In2S5Zn2 (P63mc); hybrid DFT (HSE06); theoretical band-gap energy: 0.86 eV; vs experimental value: optical gap = 2.5 eV (hexagonal, 300 K, from fundamental absorption edge)
cubic O2Zr; G0W0 with spin-orbit coupling; theoretical band-gap energy: 5.29 eV; vs experimental value: band gap = 5.8 eV (cubic fluorite, indirect)
Ni3SiTa2 (P63/mmc); DFT (PBEsol); theoretical band-gap energy: 0.00 eV
BaCuLaSe3 (Pnma); hybrid DFT (HSE06); theoretical band-gap energy: 1.94 eV
CaGd4ON4 (I4/m); DFT (r2SCAN); theoretical band-gap energy: 0.21 eV
O2PbSr (P21/c); hybrid DFT (HSE06); theoretical band-gap energy: 2.27 eV
AsCdNdO (P4/nmm); hybrid DFT (HSE06) (remark: 4f levels left out); theoretical band-gap energy: 1.68 eV
Ca2Ga2S4Se (P-3m1); HSE06+D3; theoretical band-gap energy: 1.17 eV
H6OsSr2 (Fm-3m); hybrid DFT (HSE06); theoretical band-gap energy: 3.68 eV
SrNb2O6 (P21/c); G0W0 with spin-orbit coupling; theoretical band-gap energy: 5.00 eV; vs experimental value: band gap = 4.18 eV (powder, UV-vis diffuse reflectance absorption edge)
Zn2InSbO6 (R3); hybrid DFT (HSE06); theoretical band-gap energy: 3.09 eV
Cd(H2PO2)2 (C2/c); DD-r2SCANH with spin-orbit coupling; theoretical band-gap energy: 8.50 eV
chalcopyrite AgAlS2 (I-42d); DD-RSH-CAM with spin-orbit coupling; theoretical band-gap energy: 3.85 eV; vs experimental value: band gap = 3.13 eV (single crystal, room-temperature gap)
BiScSe (P4/nmm); hybrid DFT (HSE06); theoretical band-gap energy: 0.00 eV
Cd4O5Zn (R3m); hybrid DFT (HSE06); theoretical band-gap energy: 1.10 eV; vs experimental value: Cd0.8Zn0.2O (alloy, Fm-3m): optical gap = 2.52 eV (film, Optical gap)
Bi8K2Se13 (C2/m); hybrid DFT (HSE06); theoretical band-gap energy: 1.30 eV; vs experimental value: Bi8K2Se13 (β, P21/m): optical gap = 0.54 eV (approximate value, optical)